First-principles data

With r2SCAN+SOC, we obtain for tetragonal RhPt (101) (P4/mmm) (15.8 Å slab) a work function φ of 5.4 eV. Calculations on a neutral Ga vacancy defect in trigonal GaAs (P3m1) (36 atoms per supercell) with DFT (PBE) yield a calculated largest Eg near the Fermi energy of 0.443 eV and a calculated E_LUMO − E_HOMO of 0.000 eV. As measured, undoped GaAs (zincblende, F-43m) has a band gap of 1.42 eV (300 K, spectroscopic ellipsometry). Calculations on monoclinic SrTiO3 (Pm) with DFT (PBE) yield a calculated largest Eg near the Fermi energy of 1.924 eV and a calculated E_LUMO − E_HOMO of 1.924 eV. In experiments on SrTiO3 (cubic perovskite, Pm-3m), the band gap is 3.2 eV. With DFT (PBEsol), we obtain for tetragonal scheelite BiVO4 (001) (5.8 Å slab) an ionization potential of 7.3 eV. Calculations on rhombohedral In2PAs (R-3m) with DFT (PBE) yield a unit-cell parameter a of 3.965 angstrom and a lattice parameter c of 19.84 angstrom. With PBE+D3, we obtain for Sb substituting for Si (site 1 of 2) in GeSi3O8 (Cmmm) (1 in 6) (remark: doubtful) a total spin moment per cell of 0.352 μB and a largest atomic spin magnetic moment of 0.153 μB. Calculations on cubic InAs (001) (Pa-3) (11.3 Å slab) with DFT (PBE) yield a surface energy σ of 0.3 J m-2. In experiments on InAs (F-43m), the surface energy is 0.43 J/m² (single crystal, (110) face, indentation). Calculations on a neutral Ni vacancy defect (6-fold site) in cubic ZrNi5 (F-43m) (Zr-rich case, periodic cell with 24 atoms) with DFT-LDA yield a ΔEf of 1.4 eV. Calculations on orthorhombic Ga2AlAsSb2 (010) (Imm2) (6.4 Å slab) with DFT (PBEsol) yield a calculated Eg of 0.0 eV. With r2SCAN meta-GGA, we obtain for a neutral Ti vacancy defect in monoclinic ZrTiH4 (C2/m) (24-atom cell, μi = μi(pure element)) a ΔEf of 2.5 eV. Calculations on hexagonal LuAuGe (P6_3mc) with DFT (PBE) yield a formation energy per atom of -0.7 eV per atom. With HSE06@PBE, we obtain for alpha-quartz SiO2 (P3_121) a calculated lowest direct bandgap of 7.835 eV. As measured, SiO2 (P42/mnm) has an optical gap of 8.75 eV (single crystal, 290 K, optical absorption threshold). With LDA (VWN), we obtain for an Au atom occupying a Ru lattice site in orthorhombic Ru2NiAl3 (Cmmm) (+0.75% equibiaxial strain parallel to (001), Au doping level 12.5%) an electronic density of states near the Fermi level (within about 0.4 eV) of 0.257 states/eV per atom. Calculations on monoclinic Ta4Nb2N3 (Cm) with DFT (PBEsol) yield a unit-cell parameter a of 5.270 angstrom, a lattice constant b of 9.104 angstrom, a lattice parameter c of 4.929 angstrom, a density of 13.36 g/cc, a mean distance to the closest neighbouring atom of 2.139 angstrom and a β (conventional cell) of 90.01 degrees. Calculations on ThCr2Si2-type LaPd2As2 (100) (8.5 Å slab) with DFT (PBE) (remark: doubtful) yield an electronic density of states near the Fermi level (within about 0.2 eV) of 0.495 states/eV per atom. Calculations on a neutral Se vacancy defect (site 4 of 8) in monoclinic HfZrTi2Se8 (Pm) (24-atom cell, μi = μi(pure element)) with DFT (PBE) yield a ΔEf of 2.2 eV.